DFT-HSE06 run on AuBiTe2 (space group R-3m), on the lattice of InBiTe2 finished: DOS within ~0.2 eV of E_F = 0.260 states/eV per atom, average Fermi velocity = 5.350 10⁵ m/s
HSEsol run on PdAl (space group R-3m) finished: DOS within ~0.4 eV of E_F = 0.258 states/eV per atom
DFT-r2SCAN run on KO2Sc (space group P6_3/mmc) finished: total (electronic + ionic) dielectric constant = 15.1
DFT-PBEsol run on Ga2Te5 (space group I4/m), [001] axis strained uniaxially by -2.4% finished: calculated direct band gap = 0.793 eV [lab value: Ga2Te5 (I4/m): smallest direct gap 1.36 eV (film, optical absorption corrected for scattering)]
CAM-B3LYP run on BaCdO2 (space group P3_121) finished: V/N = 19.8 Å³/atom [lab value: BaCdO2 (Pnma): volume 16.86 Å³/atom (diffraction)]
SOGGA run on perovskite FeO3Sr finished: calculated band gap = 0.00 eV [lab value: FeO3Sr (Pm-3m): band gap 0.0 eV (film, ellipsometry)]
DFT-r2SCAN run on AlInPt2 (space group Pmm2) finished: DOS within ~0.2 eV of E_F = 0.310 states/eV per atom, average Fermi velocity = 8.558 10⁵ m/s
DFT-r2SCAN run on CdLiRbSe2 (space group I-4m2), keeping the RbLiCdS2 lattice finished: mean nearest-neighbour (NN) spacing = 2.801 Å, mean bond length between the Se site and its 4 nearest neighbours = 2.621 Å
PBEsol+DMFT run on NiScZn4 (space group P-6m2) finished: long-time d-shell moment in the paramagnet (maximum over sites) = 0.050 Bohr magnetons, max. instantaneous d moment = 0.928 Bohr magnetons, quasiparticle mass renormalisation = 1.080
DFT-PBEsol run on YCo2Ag (space group P4/mmm), on the lattice of ScCo2Ag (remark: without LO-TO splitting) finished: highest phonon wavenumber at q = 0 (without LO–TO splitting) = 269 cm-1
MACE-MPA-0 (machine-learned potential) run on HfInPd2 (space group P4/mmm), keeping the Pd2InAl lattice finished: min. optical phonon freq. at Γ (imag. as negative) = 106.1 cm-1
r2SCAN-L run on NiO2Pd (space group R-3m), +1% (0001) biaxial strain finished: V/N = 10.9 Å³/atom
DFT-PBEsol run on AgPt2Zn (space group P4/mmm), at a pressure of 6 GPa (remark: doubtful) finished: average Fermi velocity = 9.397 10⁵ m/s
r2SCAN+D3(BJ)-ATM run on Al2GaN4Y (space group Pmm2), [010] axis strained uniaxially by +3.6% finished: V/N = 12.2 Å³/atom
DFT-PBEsol run on BaNi4Si4Sr3 (space group I4mm), +2.25% (100) biaxial strain (remark: without LO-TO splitting) finished: highest phonon wavenumber at q = 0 (without LO–TO splitting) = 356 cm-1
PBEsol+DMFT run on HfNiSi (space group I4/mmm) finished: long-time d-shell moment in the paramagnet (maximum over sites) = 0.093 Bohr magnetons, max. instantaneous d moment = 1.010 Bohr magnetons, quasiparticle mass renormalisation = 1.207